{"formula": "Ga2B2N3P", "sg": "P3m1", "xc": "HSE06@PBE", "calculated minimum direct band gap [eV]": 1.801}
{"formula": "Sn3N4", "sg": "P31c", "xc": "DFT-PBE", "remark": "doubtful: the gap is so narrow that the bands may be inverted", "electron band mass [m_e]": 0.09}
{"formula": "ZnHgSe2", "sg": "P3m1", "case": "cell parameters taken from HgZnS2", "xc": "mBJ", "calculated band gap [eV]": 1.28}
{"formula": "Au7Pt4Gd3", "sg": "Pnnm", "xc": "PBE+U", "largest single-site spin moment (m_max) [μB]": 6.900}
{"formula": "2H-Ge", "xc": "DFT-PBEsol", "energy difference ΔE relative to the diamond-type (A4) structure [meV per atom]": 15.08}
{"formula": "MgLaAlO4", "sg": "I4mm", "xc": "MACE-MPA-0 (machine-learned potential)", "mean atomic volume [Å³/atom]": 12.6}
{"formula": "B2 ZnAu", "expt.": "C11 = 147.4 GPa (single crystal, experiment), C12 = 133.9 GPa (single crystal, experiment)", "xc": "DFT (r2SCAN)", "DOS within ~0.2 eV of EF [states/eV per atom]": 0.226, "Fermi velocity averaged over the Fermi surface [10⁵ m/s]": 15.89, "VRH shear modulus G [GPa]": 24.32, "Hill Young's modulus EH [GPa]": 68.85, "elastic constant C11 [GPa]": 145.3, "elastic constant C12 [GPa]": 131.1}
{"formula": "NbHf2VO8", "sg": "I-4", "xc": "TPSS", "remark": "doubtful", "hole conductivity effective mass (directional harmonic mean) [m_e]": 3.794}
{"formula": "monoclinic NbInO4", "xc": "DFT-PBE", "minimum first-shell coordination distance d_min of O [Å]": 1.895, "distance from oxygen to the furthest atom in its first coordination sphere [Å]": 2.168}
{"formula": "V4CP2", "sg": "P-62m", "xc": "SevenNet-l3i5 (machine-learned potential)", "enthalpy of formation [eV/atom]": -0.80}
{"formula": "L12 Rh3Ta", "xc": "PET-OMat-S (machine-learned potential)", "wavenumber of the lowest-lying optical phonon at the Brillouin zone centre (negative if imaginary) [cm-1]": 124.3}
{"formula": "AlGaN2", "sg": "Pmc21", "case": "ε_[010] = -3%, uniaxial", "xc": "DFT-PBEsol", "static dielectric constant κ": 9.3}
{"formula": "Ru5Si3", "sg": "Pbam", "case": "-2.4% uniaxial strain along [001]", "xc": "DFT (LDA)", "cell parameter a [Å]": 5.247, "lattice parameter b [Å]": 9.797, "unit-cell edge length c [Å]": 3.899, "volumetric mass density [g cm⁻³]": 9.770, "average nearest-neighbour interatomic distance [Å]": 2.400, "minimum first-shell coordination distance d_min of Si [Å]": 2.370}
{"formula": "Zr2HfTiO8", "sg": "Immm", "case": "-0.8% biaxial strain in the (001) plane", "xc": "PET-MAD-S 1.6+D3(BJ) (machine-learned potential)", "energy difference ΔE with respect to the unstrained lattice [meV per atom]": 2.988, "direction-averaged in-plane stress σip (positive for tension) [GPa]": -5.026}
{"formula": "WTaN2", "sg": "P4/mmm", "case": "cell parameters taken from TaNbN2", "xc": "DFT-PBEsol", "remark": "doubtful", "Fermi velocity averaged over the Fermi surface [10⁵ m/s]": 6.518}
{"formula": "In4Te2SeS", "sg": "P3m1", "case": "(0001) biaxial strain, ε = -3%", "xc": "PBE+D3(BJ)", "remark": "without LO-TO splitting", "highest-frequency Γ mode without LO–TO splitting [cm-1]": 251}
{"formula": "B3 MgO", "case": "cell parameters taken from ZnO", "expt.": "unstrained MgO (NaCl-type cubic, Fm-3m): bulk modulus = 160 GPa (powder, 300 K, synchrotron XRD in diamond-anvil cell)", "xc": "DFT-PBEsol", "B0 [GPa]": 126}
{"formula": "CuAu-I-type Ga2AsSb", "case": "(001) biaxial strain, ε = +1.2%", "expt.": "unstrained GaAs0.5Sb0.5 (alloy, F-43m): band gap = 0.81 eV", "xc": "PBE0", "remark": "doubtful: the run may have ended in a false, metastable or unconverged electronic or spin state", "calculated minimum direct band gap [eV]": 0.171}
{"formula": "BaPtP", "sg": "P213", "xc": "vdW-DF-C09", "DOS within ~0.4 eV of EF [states/eV per atom]": 0.398}
{"formula": "InHg", "sg": "R-3m", "case": "(0001) biaxial strain, ε = -2.25%", "xc": "DFT-PBEsol", "DOS within ~0.2 eV of EF [states/eV per atom]": 0.447, "Fermi velocity averaged over the Fermi surface [10⁵ m/s]": 12.14}
{"formula": "RhHf2", "sg": "I4/mcm", "xc": "BLYP", "wavenumber of the lowest-lying optical phonon at the Brillouin zone centre (negative if imaginary) [cm-1]": 70.17}
{"formula": "Li2VFeS4", "sg": "C2/m", "xc": "SevenNet-0 (machine-learned potential)", "enthalpy of formation [eV/atom]": -0.89}
{"formula": "HfZr5N6", "sg": "P-6m2", "xc": "MACE-MPA-0 (machine-learned potential)", "enthalpy of formation [eV/atom]": -1.71}
{"formula": "NbTa2TiC4", "sg": "C2/m", "case": "ε_[100] = +1%, uniaxial", "xc": "DFT-PBEsol", "mean atomic volume [Å³/atom]": 10.8}
{"formula": "MnTe2", "sg": "Pa-3", "xc": "DFT (LDA)", "mean atomic volume [Å³/atom]": 20.5}
{"formula": "SnZrS4", "case": "ultrathin sheet, +2% in-plane uniaxial strain perpendicular to the shortest lattice vector", "xc": "GLLB-SC", "electron band mass [m_e]": 0.36}
{"formula": "Zn2Si", "sg": "Fd-3m", "xc": "PET-MAD-S 1.6 (machine-learned potential)", "remark": "without LO-TO splitting", "highest-frequency Γ mode without LO–TO splitting [cm-1]": 311}
{"formula": "2H-SiC", "case": "ε_[11-20] = -2.25%, uniaxial", "expt.": "unstrained SiC (cubic, F-43m): smallest direct gap = 6.0 eV (300 K)", "xc": "rev-vdW-DF2", "calculated minimum direct band gap [eV]": 4.135}
{"formula": "Ge2Ga2S5", "sg": "P-3m1", "xc": "PET-OMAD-S (machine-learned potential)", "remark": "doubtful: it includes the strain energy of another functional's geometry", "enthalpy of formation [eV/atom]": -0.44}
{"formula": "SnGeSi2O8", "sg": "Cmm2", "case": "(100) biaxial strain, ε = +1.6%", "xc": "SevenNet-l3i5 (machine-learned potential)", "mean atomic volume [Å³/atom]": 9.7}
{"formula": "GaScYN3", "sg": "P3m1", "case": "+2% strain along [11-20], no Poisson relaxation", "xc": "PET-MAD-S 1.6 (machine-learned potential)", "energy difference ΔE with respect to the unstrained lattice [meV per atom]": 4.943, "uniaxial stress (tension positive) [GPa]": 6.497}
{"formula": "MnP2FeO6", "sg": "R3", "case": "(0001) biaxial strain, ε = -1%", "xc": "DFT-PBE", "strain perpendicular to the (0001) plane [%]": 0.220}